Task: estimate the r²SCAN result for SrEuAg4Sn4 [P4mm].
Answer: calculated electronic band gap 0.00 eV

Task: estimate the PBEsol+DMFT result for Mn$_{2}$NiCo [P$\bar{6}$m2, #187].
Answer: calculated electronic band gap 0.00 eV

Task: estimate the LDA result for TaC (tantalum(IV) carbide) [P6$_{3}$mc, #186] (using the TaN cell parameters).
Answer: calculated electronic band gap 0.00 eV

Q: What does GGA-PBEsol give for BiCuTe$_{3}$ [Cmc2$_{1}$, #36]?
A: The calculated electronic band gap is 0.19 eV.

Task: estimate the HSE12 result for Al4BaCaO8 [No. 6].
Answer: calculated electronic band gap 6.49 eV

Q: What does GW (G0W0 from r2SCAN) give for NiCs$_{2}$TeO$_{6}$ [P$\bar{3}$m1, #164] (under 8 GPa)?
A: The calculated electronic band gap is 3.89 eV.

Task: estimate the HSE result for ordered Ba0.5Ca0.5TiO3 [Pmm2, orthorhombic] (biaxial ε∥ = -1.2%, (100) plane).
Answer: calculated electronic band gap 3.64 eV

Task: estimate the TPSS result for Au$_{4}$Ti [I4/m, #87].
Answer: calculated electronic band gap 0.00 eV

Task: estimate the GGA-PBEsol result for Sc2SbS [Pmmn].
Answer: calculated electronic band gap 0.00 eV

Q: What does revPBE0 give for chalcopyrite ZnSiP2 [I-42d] (-0.8% biaxial strain in the (110) plane)?
A: The calculated electronic band gap is 2.63 eV.
Experimentally, ZnSiP2 (chalcopyrite, I-42d) has a band gap of 2.1 eV (earlier experiments on single crystals).

Task: estimate the GGA-PBEsol result for PdY$_{2}$Ge [P2$_{1}$/m, #11].
Answer: calculated electronic band gap 0.00 eV

Task: estimate the LAK result for Pb$_{2}$SrN$_{2}$ [P$\bar{3}$m1, #164].
Answer: calculated electronic band gap 0.70 eV

Q: What does r²SCAN give for AlPdNiSrSi [Pma2, #28]?
A: The calculated electronic band gap is 0.00 eV.

Q: What does optB88-vdW give for C$_{8}$H$_{32}$B$_{6}$CrO$_{2}$ [P2$_{1}$/c, #14] (under 4.5 GPa) (remark: not the ground state; doubtful: the run may have ended in a false, metastable or unconverged electronic or spin state)?
A: The calculated electronic band gap is 1.01 eV.

Task: estimate the HSE result for AgCuGe$_{4}$N$_{6}$ [Amm2, #38].
Answer: calculated electronic band gap 0.00 eV

Q: What does HSE give for Al$_{2}$SiSe [R$\bar{3}$m, #166]?
A: The calculated electronic band gap is 0.00 eV.

Task: estimate the MS0 result for Sc$_{2}$LuLa$_{3}$O$_{9}$ [P3m1, #156] (biaxially strained by -2% in the (0001) plane).
Answer: calculated electronic band gap 3.57 eV

Q: What does DD-RSH-CAM+SOC give for thortveitite-type lutetium disilicate (+3.38% shear, axes [001] and [010])?
A: The calculated electronic band gap is 8.65 eV.
In the lab, unstrained Lu2Si2O7 (C2/m) shows an optical gap of 7.15 eV (10 K, exciton peak in synchrotron VUV luminescence excitation).

Task: estimate the HSE06+D3 result for CO (carbon monoxide) [Pnma, #62] (under 0.5 GPa).
Answer: calculated electronic band gap 7.30 eV

Q: What does HSE give for H$_{4}$MnAs$_{3}$NS$_{6}$ [R3, #146] (biaxially strained by +2.25% in the (0001) plane)?
A: The calculated electronic band gap is 3.07 eV.
When unstrained H4MnAs3NS6 (R3) is measured, the band gap is 2.08 eV (optical absorption edge).

Task: estimate the LDA result for GaBi$_{2}$SbTe$_{6}$ [Pm, #6].
Answer: calculated electronic band gap 0.00 eV

Task: estimate the HSE result for IrCoTi$_{2}$Ge$_{2}$ [Pmc2$_{1}$, #26].
Answer: calculated electronic band gap 0.00 eV

Task: estimate the MGGAC result for Ag$_{2}$ZnC$_{2}$O$_{6}$ [P$\bar{3}$, #147].
Answer: calculated electronic band gap 2.19 eV

Task: estimate the M08-SO result for CoCl$_{2}$ (cobaltous chloride) [Fm$\bar{3}$m, #225] (remark: not the ground state).
Answer: calculated electronic band gap 6.72 eV
Measurements on CoCl2 (R-3m) find an optical gap of 3.35 eV (single crystal, charge-transfer absorption edge).

Q: What does HSEsol give for M-type lutetium orthotantalate [C2/c, #15] (biaxially strained by +1% in the (001) plane)?
A: The calculated electronic band gap is 5.63 eV.

Task: estimate the HSE result for stannite copper cadmium germanium selenide (+1.2% [110] uniaxial strain).
Answer: calculated electronic band gap 0.83 eV
Experimentally, unstrained Cu2CdGeSe4 (tetragonal stannite, I-42m) has a band gap of 1.2 eV (single crystal, 300 K, optical absorption).

Q: What does GGA-PBEsol give for Fe2Ni [Immm] (-1% biaxial strain in the (010) plane)?
A: The calculated electronic band gap is 0.00 eV.

Task: estimate the TASK result for ZrW2AlC2 [P63/mmc].
Answer: calculated electronic band gap 0.00 eV

Task: estimate the HSE result for Zn$_{2}$AgNaF$_{6}$ [P4/mmm, #123].
Answer: calculated electronic band gap 4.37 eV

Q: What does GW (G0W0 from r2SCAN) give for C6H12Te2 [P-1] (on the lattice of C6H12Se2)?
A: The calculated electronic band gap is 2.58 eV.

Q: What does TM give for PtCu3 [P4/nmm]?
A: The calculated electronic band gap is 0.00 eV.
Measurements on PtCu3 (disordered fcc (A1), Fm-3m) find a band gap of 0 eV (metallic, no gap).

Q: What does HSE give for ScSbGa$_{2}$O$_{6}$ [R3, #146] (using the ScSbIn$_{2}$O$_{6}$ cell parameters)?
A: The calculated electronic band gap is 3.13 eV.